Calculated properties

Q: What does DFT-r2SCAN give for Mg₃Ta₄O₁₂F₂ (space group C2/c)?
A: The shear modulus is 75 GPa and the Young's modulus is 192 GPa.

Task: estimate the DFT-r2SCAN result for a neutral O vacancy in Cu₁₃Ta₆Nb₆O₃₆ (space group C2/m).
Answer: change of the net moment by a vacancy 0.02 μB

Task: estimate the DFT-r2SCAN result for Ta3W2AuSb (space group Cmmm).
Answer: volume 19.5 Å³ per atom

Task: estimate the DFT-r2SCAN result for Lu₆Nb₂C₇ (space group Fm3̄m).
Answer: largest atomic moment 0.03 μB, magnetisation 0.05 T and size of the spin polarisation at Fermi level 51 %

Task: estimate the DFT-r2SCAN result for MgZnGaSbN4 (space group Pc).
Answer: net moment 0.00 μB per atom

Task: estimate the DFT-PBEsol result for W3MoC4 (space group P-6m2).
Answer: energy of formation -0.23 eV per atom

Task: estimate the vdW-DF3-opt2 result for Ga3Mo2S7 (space group P-6).
Answer: density 4.21 g/cm³ and energy above competing phases 13 meV/atom

Task: estimate the r2SCAN+rVV10 result for Ba₃Zr₂S₇ (space group Cmcm).
Answer: volume 26.5 Å³ per atom
In the lab, Ba3Zr2S7 (I4/mmm) shows a volume of 26.55 Å³/atom (295 K, diffraction).

Task: estimate the DFT-r2SCAN result for a (001)-oriented PdSn surface (space group Pnma).
Answer: work function 4.27 eV

Q: What does DFT-r2SCAN give for YAuS₂ (space group R3̄m)?
A: The theoretical band gap is 2.14 eV.

Q: What does DFT-r2SCAN give for a neutral N vacancy in CdGa₃₂Al₃N₃₆ (space group P3m1) (N-rich)?
A: The defect formation energy is 0.48 eV.

Q: What does DFT-r2SCAN give for Ta₂CSe (space group R3̄m)?
A: The density is 11.67 g/cm³, the energy above competing phases is 61 meV/atom, the cohesive energy is 7.28 eV/atom and the states at Fermi level is 0.23 per eV per atom.

Task: estimate the an optimally tuned hybrid (PBE-based, with a spin-orbit correction) result for TlGaO₂(OH)₂ (space group P2₁/m).
Answer: theoretical excess of the least direct gap over the band gap, by the optimally tuned hybrid 0.00 eV

Q: What does DFT-r2SCAN give for LiAlTiO₄ (space group P4₁22)?
A: The shear modulus is 85 GPa and the Young's modulus is 218 GPa.

Task: estimate the DFT-r2SCAN result for HfNb₃N₆ (space group P2₁/m).
Answer: volume 10.2 Å³ per atom

Q: What does DFT-r2SCAN give for Ba₂RhH₆ (space group I4/mmm)?
A: The energy of formation is -0.62 eV per atom.